Calculated properties

Task: estimate the LDA result for BiLi (R-3m, No. 166).
Answer: calculated band gap 0.00 eV
Experimentally, BiLi (P4/mmm) has a band gap of 0 eV (a metal, no gap).

Task: estimate the LDA result for wolframite InTaO4 (P2/c) (+1% biaxial strain in the (001) plane).
Answer: calculated band gap 3.48 eV

Task: estimate the LDA result for Mo2VReS8 (Imm2).
Answer: calculated band gap 0.50 eV

Q: What does GW (G₀W₀@HSE06) give for ordered Mg0.2Zn0.8S0.2Se0.8 (I-4m2, No. 119)?
A: The calculated band gap is 3.14 eV.